DFT results

MnCl4 in C2/c, neutral Cl interstitial, 30-atom cell by HSE06 → computed maximum gap around the Fermi energy 1.475 eV, computed HOMO-LUMO gap 1.475 eV, net spin magnetic moment per cell 19 Bohr magnetons, highest spin moment of any atom 3.750 Bohr magnetons
NiWO4 in P2/c, Sb substituting for Ni, 1 in 4 by r2SCAN+rVV10 (remark: not the ground state; doubtful: it includes the strain energy of another functional's geometry) → substitutional energy 2.20 eV
NbBiO4 in #36, (110) facet, 7.6 Å slab by LDA → electron affinity 4.70 eV
VMo in Fd-3m by HSE12s → density of electronic states g(E) within roughly 0.2 eV on either side of the Fermi level 0.774 states/eV per atom, Fermi velocity averaged over the Fermi surface 5.752 10⁵ m/s
Ga2MnO4 in #12, (010) facet, 4.5 Å slab by HISS (remark: not the ground state; doubtful: it includes the strain energy of another functional's geometry) → surface energy γ 1.47 J/m2
Ni4CaSi6 in #121, Si-site Sn (Sn_{Si}) (8-fold site), 1-in-18 replacement by HSE06 → density of electronic states g(E) within roughly 0.4 eV on either side of the Fermi level 0.259 states/eV per atom
MgTl2SiTe4 in I-42m, (100) surface, 12.5 Å film by LDA (remark: doubtful: it includes the strain energy of another functional's geometry) → surface energy γ 0.26 J/m2
InScYN3 in #129, (100) facet, 9.9 Å slab by PBEsol → surface energy γ 2.04 J/m2
Ga2In6P2As5Te in #156, far configuration by r2SCAN+D4+SOC (remark: doubtful: it includes the strain energy of another functional's geometry) → defect pairing energy (negative when pairing is favourable) 0.264 eV
GeGaSbSe, Ge-site Au (Au_{Ge}) in a sheet, 1-in-9 replacement by PBEsol → computed HOMO-LUMO gap 0.000 eV
InMnV6 in #200, Mn-site Cu (Cu_{Mn}), 1-in-4 replacement by SOGGA11 → density of electronic states g(E) within roughly 0.4 eV on either side of the Fermi level 1.099 states/eV per atom
rock-salt CrN by HLE17 (remark: not the ground state) → density of electronic states g(E) within roughly 0.4 eV on either side of the Fermi level 0.331 states/eV per atom, spin polarization near EF 84.10 %, highest spin moment of any atom 3.016 Bohr magnetons; vs measured: ordered moment 2.4 μB (for Cr, in the orthorhombic phase below the Néel point, by neutron diffraction)
Al5RhZr in #123, neutral interstitial Rh (Rh_{i}), 28-atom supercell by r2SCAN → maximum change in position of a host atom 0.052 Å
AgIn2Se3I in P1 by PBEsol → lattice constant a 4.143 Å, cell length b 7.225 Å, c 7.456 Å, density ρ 5.529 g cm⁻³, avg. NN distance rNN 2.605 Å, average distance from Ag to its 4 nearest neighbors 2.649 Å
Fe3YBa2O8 in #123 by PBEsol+SOC (remark: not the ground state) → density of electronic states g(E) within roughly 0.4 eV on either side of the Fermi level 0.421 states/eV per atom, highest spin moment of any atom 3.589 Bohr magnetons, highest atom-resolved orbital moment mL in absolute value 0.037 Bohr magnetons; vs measured: ordered moment 3.49 μB (for Fe, 295 K, neutron powder diffraction)
Ni2NbTaSi4 in #99 by EV93 → density of electronic states g(E) within roughly 0.4 eV on either side of the Fermi level 0.530 states/eV per atom, spin polarization near EF -9.93 %, highest spin moment of any atom 0.300 Bohr magnetons